{"formula": "Heusler ScAu2Al", "case": "(110) face, t_film = 11.5 Å", "xc": "rev-vdW-DF2", "computed bandgap [eV]": 0.0, "observed": "bulk ScAu2Al (Fm-3m): band gap = 0 eV (a metal, no gap)"}
{"formula": "Pt2ZnGa2", "sg": "P4/mbm, no. 127", "case": "(100) face, t_film = 13.9 Å", "xc": "DFT (r2SCAN)", "γ_surf [J m-2]": 1.6}
{"formula": "SrBiAs", "sg": "Cmcm, no. 63", "case": "neutral vacant bismuth site, 30-atom simulation cell", "xc": "DFT (LDA)", "remark": "doubtful: the cells may differ in a second way, such as a distortion that only some of them made, so their differences needn't come from the stated change", "electronic DOS in a window of about ±0.4 eV centered on the Fermi energy [states/eV per atom]": 0.388}
{"formula": "Yb2RuH6", "sg": "Fm-3m, no. 225", "case": "neutral vacant ytterbium site, 36-atom simulation cell", "xc": "SCAN+rVV10", "remark": "4f levels left out; 4f moments left out", "M_tot per cell [Bohr magnetons]": 2, "largest atomic spin magnetic moment [Bohr magnetons]": 0.439}